Calculated properties

Within MS-PBEl, YZr5N6 (C2/m) is found to have a calculated band gap Eg of 0.0 eV. CaZr4Zn5 (P4/mmm) was studied in PET-OMAD-S (machine-learned potential), where its elastic stiffness coefficient c44 equals 55.28 GPa, its Poisson's ratio (Hill) equals 0.334, its polycrystalline longitudinal sound velocity equals 4.506 km/s, its polycrystalline shear wave velocity equals 2.248 km/s and its Debye temperature (elastic) equals 282.9 K. Within DFT-HSE06, a neutral B antisite on the Al site (BAl) (site 1 of 2) in GaAl2B3N6 (Pm) (24 atoms per supercell) is found to have a calculated largest spacing between adjacent energy levels near the Fermi level of 4.021 eV and a calculated E_LUMO − E_HOMO of 4.021 eV. Within DFT-HSE06, In incorporated on the Al sublattice (InAl) (next to 3 Ag and 9 Al) in AgCuAl2 (P3m1) (1 of 18 replaced) is found to have a DOS within ~0.4 eV of EF of 0.249 states/eV per atom. Within DFT-HSE06, Nb4VIr5 (101) (P4/mmm) (11.2-Å-thick slab) is found to have a calculated band gap Eg of 0.0 eV. SrSiO3 (Pna21) was studied in DFT-PBEsol, where its cell volume per atom equals 17 Å³/atom. Experimentally, SrSiO3 (C2/c) has a volume of 14.92 Å³/atom (293 K, diffraction). Nb3Te (Pm-3n) was studied in DFT-HSE06, where its DOS within ~0.4 eV of EF equals 0.399 states/eV per atom. Co incorporated on the Ni sublattice (CoNi) in NiCuSn6 (R-3) (1 of 4 replaced) was studied in DFT-PBEsol, where its DOS within ~0.4 eV of EF equals 0.469 states/eV per atom. A neutral Sc vacancy (VSc) in CaSc2SiN4 (Cmcm) (48 atoms per supercell) was studied in DFT-r2SCAN, where its average nearest-neighbor outward relaxation at the defect site equals 0.106 Å and its max. displacement of host atoms equals 0.173 Å. Within HLE17, Ga6PAs5 (C2) is found to have a calculated band gap Eg of 0.7 eV. HfTi2C2N (I4mm) was studied in SevenNet-l3i5 (machine-learned potential), where its elastic stiffness coefficient c44 equals 150.7 GPa, its Poisson's ratio (Hill) equals 0.222, its polycrystalline longitudinal sound velocity equals 7.582 km/s, its polycrystalline shear wave velocity equals 4.532 km/s and its Debye temperature (elastic) equals 672.2 K. Within DFT-HSE06, the (110) surface of Mg3ScNi4 (P4/mmm) (4.4 Å film) is found to have a DOS within ~0.2 eV of EF of 0.560 states/eV per atom. Within DFT-HSE06, PdNiF6 (10-10) (R-3) (4.3-Å-thick slab) (remark: doubtful: the run may have ended in a false, metastable or unconverged electronic or spin state) is found to have a calculated band gap Eg of 0.0 eV. Within DFT-PBEsol, Ti incorporated on the W sublattice (TiW) in TaW2Mo2 (R-3m) (1 of 14 replaced) is found to have a substitutional energy of -0.4 eV. A sheet of Cu2CrS4 (I-42m) (2-layer-thick film) was studied in optB88-vdW, where its calculated minimum vertical band gap equals 0.813 eV. Ca2Au3Zn4Al (P-4m2) was studied in DFT-r2SCAN, where its unit-cell edge length a equals 4.137 Å and its unit cell dimension c equals 11.41 Å.